{"compound": "ordered Hg₀.₂₅Cd₀.₇₅O", "space_group": "No. 31", "method": "HSE06", "calculated band gap [eV]": 0.60}
{"compound": "KInSe₂", "space_group": "No. 122", "method": "r2SCAN+rVV10", "ΔEf [eV per atom]": -1.06}
{"compound": "Th₄Bi₃", "space_group": "No. 220", "method": "r2SCAN+rVV10", "volume per atom [A^3/atom]": 32.5}
{"compound": "wurtzite BeO", "method": "AMSET (on r2SCAN's bands)", "photodiode electron mobility μn [cm² V⁻¹ s⁻¹]": 463.5, "hole drift mobility in the photodiode [cm² V⁻¹ s⁻¹]": 131.6}
{"compound": "AgBi₃", "space_group": "No. 166", "method": "r2SCAN+rVV10", "volume per atom [A^3/atom]": 29.2}
{"compound": "tetragonal Na₃PS₄", "method": "r²SCAN", "magnetic moment [μ_B/atom]": 0.00}
{"compound": "FeVMoO7", "space_group": "P-1", "method": "r2SCAN+U", "volume per atom [A^3/atom]": 14.4, "observed": "volume = 14.30 Å³/atom (153 K, diffraction)"}
{"compound": "(001)-oriented Y₃ZnN surface", "space_group": "No. 62", "method": "r²SCAN", "surface energy per unit area [J/m2]": 1.38}
{"compound": "(010)-oriented Ag₂PbCdTe₃S surface", "space_group": "No. 8", "method": "r2SCAN+rVV10", "work function [eV]": 4.76}
{"compound": "Rh6Sn3B2Bi2", "space_group": "P-62m", "method": "r²SCAN", "ΔEf [eV per atom]": -0.38}
{"compound": "CsDyO₂", "space_group": "No. 194", "method": "HSE06, without spin-orbit coupling", "remark": "4f levels left out", "calculated photodiode Eg [eV]": 4.18}
{"compound": "ordered InAs₀.₂₅P₀.₇₅", "space_group": "No. 38", "method": "r²SCAN", "compression modulus [GPa]": 65}
{"compound": "Ba₃Er₄O₉", "space_group": "No. 155", "method": "r2SCANh", "ΔEf [eV per atom]": -3.55}
{"compound": "ε-Ti₂N", "method": "r2SCAN+rVV10", "ΔEf [eV per atom]": -1.51, "observed": "formation enthalpy = -397.4 kJ/mol (handbook value quoted as experimental)"}
{"compound": "Ti₃GeO₈", "space_group": "No. 21", "method": "DD-r2SCANH with spin-orbit coupling", "calculated band gap [eV]": 4.41}
{"compound": "CrGeO4", "space_group": "I41md", "method": "r²SCAN", "compression modulus [GPa]": 258}